{"compound": "ZnGeTeO6", "space_group": "P312", "method": "DD-r2SCANH with spin-orbit coupling", "theoretical band gap [eV]": 5.2}
{"compound": "AlSi2As", "space_group": "R3m", "method": "DFT-r2SCAN", "theoretical band gap [eV]": 0.0}
{"compound": "SnZnHg2Cs2Sb4", "space_group": "P42/mcm", "method": "DFT-HSE06", "theoretical band gap [eV]": 0.0}
{"compound": "BaSn5S6", "space_group": "P21", "method": "DFT-HSE06", "theoretical band gap [eV]": 1.7}
{"compound": "potassium yttrium cadmium telluride (KYCd2Te4)", "space_group": "P-3m1", "system": "start: r²SCAN", "method": "GW (G₀W₀@r2SCAN)", "theoretical band gap [eV]": 2.4}
{"compound": "AgCrP2S6", "space_group": "P312", "expt.": "AgCrP2S6 (P2/c): optical gap 1.32 eV (300 K, absorption onset from transmission and reflection)", "method": "DFT-HSE06", "theoretical band gap [eV]": 1.8}
{"compound": "Th6Ni5Bi8", "space_group": "I-4", "method": "DFT-HSE06", "theoretical band gap [eV]": 0.6}
{"compound": "AgSrSF", "space_group": "P4/nmm", "method": "DFT-r2SCAN", "theoretical band gap [eV]": 1.7}
{"compound": "actinium aluminum nitride (AcAl2N3)", "space_group": "Cmc21", "method": "DFT-HSE06", "theoretical band gap [eV]": 3.3}
{"compound": "zinc metaborate (ZnB2O4)", "space_group": "I-4", "method": "DD-r2SCANH with spin-orbit coupling", "theoretical band gap [eV]": 8.8}
{"compound": "In2CuPSe2", "space_group": "I-4m2", "method": "DFT-r2SCAN", "theoretical band gap [eV]": 0.1}
{"compound": "Zn2GeS4", "space_group": "I-42m", "method": "DFT-r2SCAN", "theoretical band gap [eV]": 3.0}
{"compound": "Li2GeSe3", "space_group": "Cmc21", "method": "DFT-HSE06", "theoretical band gap [eV]": 1.5}
{"compound": "ZnCa2Sb2O8", "space_group": "C2/m", "method": "DFT-HSE06", "theoretical band gap [eV]": 3.9}
{"compound": "sodium dysprosium fluoride (NaDyF4)", "space_group": "P3", "method": "DFT-HSE06", "remark": "4f levels left out", "theoretical band gap [eV]": 9.7}
{"compound": "HgGeS", "space_group": "Imm2", "method": "DFT-HSE06", "theoretical band gap [eV]": 0.5}
{"compound": "Sr3(AsO4)2", "space_group": "R-3m", "method": "DFT-HSE06", "theoretical band gap [eV]": 6.2}
{"compound": "AlCdGe3Si3AsS", "space_group": "R3m", "method": "DFT-HSE06", "theoretical band gap [eV]": 1.1}
{"compound": "ilmenite-type cadmium titanium oxide", "expt.": "CdTiO3 (R-3): band gap 4.0 eV (film, 151.04 nm, UV-Vis transmission)", "method": "r2SCANh", "theoretical band gap [eV]": 4.4}
{"compound": "Ca-Pr-Y-Zn compound CaPr2Y2Zn3", "space_group": "P4/mmm", "method": "DFT-r2SCAN", "remark": "4f levels left out", "theoretical band gap [eV]": 0.0}
{"compound": "manganese cobalt silicide (MnCoSi4)", "space_group": "C2/m", "method": "DFT-r2SCAN", "theoretical band gap [eV]": 0.3}
{"compound": "Al3BC", "space_group": "P63/mmc", "method": "DFT-HSE06", "theoretical band gap [eV]": 1.0}
{"compound": "silicon diselenide (SiSe2)", "space_group": "I-4", "expt.": "SiSe2 (phase not stated): band gap 2.4 eV", "method": "DFT-HSE06", "theoretical band gap [eV]": 3.3}
{"compound": "osmium aluminum silicide (Os2AlSi2)", "space_group": "I4/mmm", "method": "vdW-DF-cx", "theoretical band gap [eV]": 0.0}